According to HSE06, orthorhombic WAlO4 (Cmmm, orthorhombic) (uniaxial strain ε = -4.5% along [001]) has a calculated band gap Eg of 0.00 eV. According to MN15-L, monoclinic ZnAsS3 (C2/m, monoclinic) (+0.5% (001) biaxial strain) has a calculated band gap Eg of 2.58 eV. At the r²SCAN level, orthorhombic Pt2Ni2CuRu3 (Fmmm, orthorhombic) (+2% (001) biaxial strain, out-of-plane dimension fixed) shows a calculated band gap Eg of 0.00 eV. At the GGA-PBEsol level, orthorhombic Sn3Pb2Si3 (Amm2, orthorhombic) (pressurized to 3 GPa) shows a calculated band gap Eg of 0.00 eV. According to HSE06, Al5InAs6 (P-31m) has a calculated band gap Eg of 0.00 eV. At the LDA level, TaCu (P4/mmm) shows a calculated band gap Eg of 0.00 eV. At the HSE06 level, tetragonal GaAsS4 (I-4, tetragonal) shows a calculated band gap Eg of 2.89 eV. According to HSE06, monoclinic In2C3N6 (C2/m, monoclinic) (uniaxial strain ε = -1.5% along [100]) has a calculated band gap Eg of 2.57 eV. At the HSE06 level, cubic Rb2SnH6 (Fm-3m, cubic) shows a calculated band gap Eg of 2.44 eV. According to HSE06, CaAg2SiSTe3 (Cm) has a calculated band gap Eg of 1.97 eV. According to optB88-vdW, monoclinic Ga2AsSb (Cm, monoclinic) has a calculated band gap Eg of 0.00 eV. Experimentally, GaAs0.5Sb0.5 (alloy, F-43m) has a band gap of 0.81 eV. At the GGA-PBEsol level, tetragonal Ti3Co2Cu (P4/mmm, tetragonal) (+3% (001) biaxial strain, out-of-plane dimension fixed) shows a calculated band gap Eg of 0.00 eV. According to HSE06, rhombohedral Ni4Au (R-3m, rhombohedral) (pressurized to 6 GPa) (remark: doubtful: the cell isn't fully relaxed) has a calculated band gap Eg of 0.00 eV. According to HSE06, monoclinic BaSr2CaSe3S (Pm, monoclinic) has a calculated band gap Eg of 2.99 eV. At the BEEF-vdW level, 3R-niobium diselenide (-1% (0001) biaxial strain) shows a calculated band gap Eg of 0.00 eV. In experiments on unstrained NbSe2 (trigonal prismatic polymorph), the band gap is 0 eV (a metal, no gap). At the HSE06 level, rhombohedral Ga4PAsSb2 (R3m, rhombohedral) (pressurized to 3 GPa) (remark: doubtful) shows a calculated band gap Eg of 0.21 eV. According to r2SCAN+rVV10, orthorhombic Nb2Pd3Pt3 (C222, orthorhombic) has a calculated band gap Eg of 0.00 eV. At the LDA (VWN) level, SiF4 (I-43m) (at 8 GPa) shows a calculated band gap Eg of 7.81 eV. According to HSE06, trigonal InGaAlAs3 (P3m1, trigonal) has a calculated band gap Eg of 1.03 eV. According to r²SCAN, scheelite-type barium molybdate (+1.5% (001) biaxial strain, out-of-plane dimension fixed) has a calculated band gap Eg of 4.49 eV. Experiment gives unstrained BaMoO4 (scheelite, I41/a) an optical gap of 4.5 eV (powder, ball-milled 5 h at 500 rpm, crystallite size 24 nm, UV-Vis absorption). According to HSEsol, triclinic PbB2ZrSO5 (P1, triclinic) has a calculated band gap Eg of 4.24 eV. According to MN12-L, rhombohedral Ba2BiTaO6 (R-3, rhombohedral) (+2% (10-10) biaxial strain, out-of-plane dimension fixed) (remark: doubtful: the cells may differ in a second way, such as a distortion that only some of them made, so their differences needn't come from the stated change) has a calculated band gap Eg of 3.11 eV. As measured, Ba2BiTaO6 (R-3) has a band gap of 3.2 eV (film, 40 nm, optical absorption). According to GGA-PBEsol, In3P2Sb (Imm2) has a calculated band gap Eg of 0.00 eV. At the DSH+SOC level, orthorhombic Li2HgSiSe2Te2 (Fmm2, orthorhombic) shows a calculated band gap Eg of 1.62 eV. At the HSE06 level, monoclinic CuNiO2 (C2/m, monoclinic) (+1% (001) biaxial strain, out-of-plane dimension fixed) (remark: doubtful) shows a calculated band gap Eg of 2.41 eV. Experiment gives CuNiO2 (phase not stated) a band gap of 2.4 eV (sol-gel film on p-Si). According to evGW0@r2SCAN, Cs2PdSe2 (Immm) has a calculated band gap Eg of 2.44 eV. According to GGA-PBEsol, rhombohedral scandia (R-3, rhombohedral) (constrained to the In2O3 lattice) has a calculated band gap Eg of 3.78 eV. As measured, unstrained Sc2O3 (Ia-3) has an optical gap of 5.65 eV (polycrystal, Tauc analysis of the UV absorption edge). According to HSE06, monoclinic CsRbP2F8 (C2, monoclinic) has a calculated band gap Eg of 5.95 eV. According to r2SCAN+D3(BJ), MgZn3S4 (R3m) (on the lattice of MgZn3Se4) has a calculated band gap Eg of 2.26 eV. Measurements on Zn0.75Mg0.25S (alloy, P63mc) find a band gap of 3.95 eV (film, 300 K, optical transmission). At the LDA level, trigonal BaBePH (P3m1, trigonal) shows a calculated band gap Eg of 1.29 eV. At the MN12-SX level, triclinic GaPS2Se2 (P1, triclinic) (constrained to the AlPS2Se2 lattice) shows a calculated band gap Eg of 2.99 eV. According to LDA, trigonal Hf2Ti2O (P-3m1, trigonal) has a calculated band gap Eg of 0.00 eV.